Zn₂HgS₂Se [R3m], neutral interstitial S (Sᵢ), 24 atoms/cell by revTPSS => computed widest DOS gap near the Fermi level E_F 0.607 eV, computed E_LUMO − E_HOMO 0.000 eV
titanite-type CaGe₂O₅ [C2/c], Ga replacing Ge (Ga_Ge) (6-fold site), on 1 of 8 sublattice sites by PBEsol+D3 (remark: doubtful: the cells may differ in a second way, such as a distortion that only some of them made, so their differences needn't come from the stated change) => computed widest DOS gap near the Fermi level E_F 2.700 eV
HfSc₆MgN₈ [C2/m] by HSE06 => computed widest DOS gap near the Fermi level E_F 1.217 eV, computed E_LUMO − E_HOMO 1.217 eV
Sn₃TeSe₈, Bi replacing Se (Bi_Se) (next to 3 Sn) in a sheet, on 1 of 24 sublattice sites by PBEsol => computed widest DOS gap near the Fermi level E_F 0.298 eV, computed E_LUMO − E_HOMO 0.000 eV
MnTlLi₂Br₆ [P-1], neutral Br monovacancy (V_Br) (site 3 of 3), 30 atoms/cell by PBEsol => computed widest DOS gap near the Fermi level E_F 0.642 eV, computed E_LUMO − E_HOMO 0.000 eV
Cd₅STe₄ [I-4m2], I replacing S (I_S), on 1 of 5 sublattice sites by r²SCAN => computed widest DOS gap near the Fermi level E_F 1.048 eV, computed E_LUMO − E_HOMO 0.000 eV
chalcopyrite AgInSe2 [I-42d], W substituting for In, 1 in 8 by HSE06 (remark: doubtful: the moment doesn't fit the electron count, so bands are partly filled on this k-mesh) => computed widest DOS gap near the Fermi level E_F 0.522 eV, computed E_LUMO − E_HOMO 0.000 eV, total spin magnetic moment of the cell 1.25 μB, maximum site-projected spin moment 0.841 μB; vs observed: undoped AgInSe2 (chalcopyrite, I-42d): band gap 1.24 eV
Mg2HgZnS4 [R3m], Se substituting for S (next to 4 Mg), 25% Se by HISS => computed widest DOS gap near the Fermi level E_F 2.543 eV, computed E_LUMO − E_HOMO 2.543 eV
B-niobia [C2/c], Ni replacing Nb (Ni_Nb), on 1 of 8 sublattice sites by HSE06 => computed widest DOS gap near the Fermi level E_F 2.148 eV, computed E_LUMO − E_HOMO 2.148 eV, total spin magnetic moment of the cell 1 μB, maximum site-projected spin moment 0.859 μB; vs observed: undoped Nb2O5 (amorphous): band gap 3.4 eV
Ca₅SrO₆ [C2/m] by r²SCAN => computed widest DOS gap near the Fermi level E_F 4.104 eV, computed E_LUMO − E_HOMO 4.104 eV
Ge₂N₂O [Cmc2₁] by HSE06 => computed widest DOS gap near the Fermi level E_F 4.450 eV, computed E_LUMO − E_HOMO 4.450 eV
K2NaAlP2 [Ibam], Cs substituting for K, 1 in 8 by PBEsol => computed widest DOS gap near the Fermi level E_F 1.558 eV, computed E_LUMO − E_HOMO 1.558 eV
MoW₃S₇Se [Pm], neutral interstitial Se (Seᵢ), 24 atoms/cell by MN12-SX (remark: doubtful: the cells may differ in a second way, such as a distortion that only some of them made, so their differences needn't come from the stated change) => computed widest DOS gap near the Fermi level E_F 0.852 eV, computed E_LUMO − E_HOMO 0.852 eV
Y₄CaSrS₈ [R3m], neutral Sr-on-Y antisite (Sr_Y) (6-fold site), 28 atoms/cell by HSE06 => computed widest DOS gap near the Fermi level E_F 3.276 eV, computed E_LUMO − E_HOMO 0.000 eV, total spin magnetic moment of the cell 1 μB, maximum site-projected spin moment 0.141 μB
orthorhombic barium silicide, Pt replacing Si (Pt_Si) (site 2 of 3), on 1 of 16 sublattice sites by HSE06 => computed widest DOS gap near the Fermi level E_F 0.577 eV, computed E_LUMO − E_HOMO 0.000 eV; vs observed: undoped BaSi2 (Pnma): band gap 1.3 eV
Al₃GaSc₄N₈ [Cm] by HSE06 => computed widest DOS gap near the Fermi level E_F 3.835 eV, computed E_LUMO − E_HOMO 3.835 eV
NpLi₄O₅ [I4/m], neutral O monovacancy (V_O) (next to 4 Li and 2 Np), 30 atoms/cell by HSE06 (remark: doubtful) => computed widest DOS gap near the Fermi level E_F 1.294 eV
Al₂InSb₃ [Cc] by HSE06 => computed widest DOS gap near the Fermi level E_F 1.518 eV, computed E_LUMO − E_HOMO 1.518 eV
fergusonite lutetium orthoniobate, Mn replacing Nb (Mn_Nb), 25% Mn-doped by HSE06 => computed widest DOS gap near the Fermi level E_F 3.378 eV, computed E_LUMO − E_HOMO 3.378 eV, total spin magnetic moment of the cell 2 μB, maximum site-projected spin moment 1.717 μB
BeMgSi₂P₄ [I-4], Cd replacing Mg (Cd_Mg), on 1 of 4 sublattice sites by DD-r2SCANH => computed widest DOS gap near the Fermi level E_F 2.106 eV, computed E_LUMO − E_HOMO 2.106 eV
CaMnF6 [P312], neutral Mn interstitial, 24-atom cell by r²SCAN => computed widest DOS gap near the Fermi level E_F 1.191 eV, computed E_LUMO − E_HOMO 0.000 eV
ZnGa2GeO6 [P-3m1], neutral O vacancy (next to 3 Ga), 40-atom cell by r2SCANh => computed widest DOS gap near the Fermi level E_F 0.800 eV, computed E_LUMO − E_HOMO 0.800 eV
RbPS₃ [Immm], As replacing P (As_P), on 1 of 8 sublattice sites by PBE0 => computed widest DOS gap near the Fermi level E_F 3.366 eV, computed E_LUMO − E_HOMO 3.366 eV
GeSi₁₁ [Fmm2], In replacing Si (In_Si) (site 6 of 8), on 1 of 33 sublattice sites by HSE06 (remark: doubtful: the cell may not be fully relaxed) => computed widest DOS gap near the Fermi level E_F 0.582 eV
Al₂PAs [P1], Si replacing As (Si_As) (site 4 of 4), on 1 of 8 sublattice sites by MS-B86bl (remark: doubtful: the moment doesn't fit the electron count, so bands are partly filled on this k-mesh) => computed widest DOS gap near the Fermi level E_F 1.376 eV, computed E_LUMO − E_HOMO 0.000 eV
Ga₄TeS₃ [P3m1], neutral Ga monovacancy (V_Ga) (site 1 of 4), 32 atoms/cell by BEEF-vdW (remark: doubtful: the moment doesn't fit the electron count, so bands are partly filled on this k-mesh) => computed widest DOS gap near the Fermi level E_F 0.531 eV, computed E_LUMO − E_HOMO 0.000 eV
ullmannite-type IrSbSe by LAK => computed widest DOS gap near the Fermi level E_F 1.653 eV, computed E_LUMO − E_HOMO 1.653 eV
Al₄Ga₄TeSe₇ [P3m1] by r2SCAN+D3(BJ) => computed widest DOS gap near the Fermi level E_F 1.051 eV, computed E_LUMO − E_HOMO 1.051 eV
3C-carborundum by CAM-B3LYP => computed widest DOS gap near the Fermi level E_F 5.417 eV, computed E_LUMO − E_HOMO 5.417 eV; vs observed: band gap 2.42 eV (cubic)
LiMgN (lithium magnesium nitride) [F-43m], neutral N monovacancy (V_N), 48 atoms/cell by DD-r2SCANH => computed widest DOS gap near the Fermi level E_F 3.002 eV, computed E_LUMO − E_HOMO 0.000 eV; vs observed: undoped LiMgN (alloy, Fm-3m): band gap 3.2 eV (photoacoustic spectroscopy)
LaRbSiC₄N₈ [I-4], neutral N monovacancy (V_N) (3-fold site), 30 atoms/cell by DD-r2SCANH (remark: doubtful) => computed widest DOS gap near the Fermi level E_F 3.184 eV
AlIn₄P₄As [I-4m2] by MVS => computed widest DOS gap near the Fermi level E_F 1.980 eV, computed E_LUMO − E_HOMO 1.980 eV